Simulation summary

[PET-OMAD-S (machine-learned potential)] orthorhombic Ba6NaCd2In3 (space group Immm), (010) biaxial strain, ε = +1%: average volume per atom = 37.8 Å³/atom
[DFT (r2SCAN)] tetragonal RuIn3 (space group P4_2/mnm), uniaxial strain ∥ [110]: +2.4%: average volume per atom = 22.7 Å³/atom
[PET-OMat-S (machine-learned potential)] tetragonal VNi2Al3 (space group P4/mmm): average volume per atom = 12.8 Å³/atom
[PET-OMAD-S (machine-learned potential)] tetragonal Pt (space group I4/mmm): average volume per atom = 15.2 Å³/atom; vs measured: Pt (Fm-3m): volume = 15.09 Å³/atom (diffraction)
[rVV10] 1T-TiTe2 (space group P-3m1): average volume per atom = 28.0 Å³/atom; vs measured: volume = 26.76 Å³/atom (diffraction)
[DFT (r2SCAN)] hexagonal Cu6InSb (space group P-6m2): average volume per atom = 14.1 Å³/atom
[PBEsol+D3(BJ)] Ag2SbAlSe4 (space group I-4): average volume per atom = 26.4 Å³/atom
[DFT-PBEsol] monoclinic ordered Rb0.5K0.5O (space group C2/c), uniaxial strain ∥ [001]: +1.5%: average volume per atom = 20.2 Å³/atom
[rVV10] RbTaOI3Br (space group P1): average volume per atom = 32.2 Å³/atom
[DFT-PBEsol] monoclinic Hg2Ge2Sb3As (space group C2): average volume per atom = 29.5 Å³/atom
[DFT-PBEsol] cubic Sn7C (space group P-43m): average volume per atom = 29.3 Å³/atom
[DFT (r2SCAN)] trigonal Cd2Zn2SSe3 (space group P3m1): average volume per atom = 24.9 Å³/atom
[TM] wurtzite AlSb: average volume per atom = 29.0 Å³/atom; vs measured: AlSb (F-43m): volume = 28.86 Å³/atom (diffraction)
[DFT (LDA)] trigonal In3PBi2 (space group P3m1): average volume per atom = 32.9 Å³/atom
[TM] rhombohedral BaB2GeO6 (space group R-3), uniaxial strain ∥ [0001]: -0.75%: average volume per atom = 11.7 Å³/atom
[PET-OMAD-S (machine-learned potential)] tetragonal YRh3P (space group I4mm): average volume per atom = 16.0 Å³/atom
[DFT (r2SCAN)] tetragonal NbRh3Cd2 (space group P4/mmm): average volume per atom = 16.2 Å³/atom
[r2SCAN+D3(BJ)] monoclinic SbSeI (space group C2/m): average volume per atom = 32.8 Å³/atom; vs measured: SbSeI (Pnma): volume = 31.15 Å³/atom (diffraction)
[HISS] monoclinic La2SbSe (space group C2/m): average volume per atom = 31.5 Å³/atom
[hybrid DFT (HSE06)] L12 PtPd3, (001) biaxial strain, ε = -3%: average volume per atom = 14.7 Å³/atom
[DFT (r2SCAN)] tetragonal ordered Ga0.2Al0.8N (space group I-4): average volume per atom = 10.6 Å³/atom
[AM05] BaAl2O4 (space group Ama2), +2% biaxial strain in the (001) plane: average volume per atom = 15.3 Å³/atom; vs measured: unstrained BaAl2O4 (P6322): volume = 14.82 Å³/atom (diffraction)
[DFT (r2SCAN)] monoclinic Sc2InP (space group C2/m): average volume per atom = 22.0 Å³/atom
[DFT (LDA)] trigonal Zn6S3Se2Te (space group P3m1): average volume per atom = 21.1 Å³/atom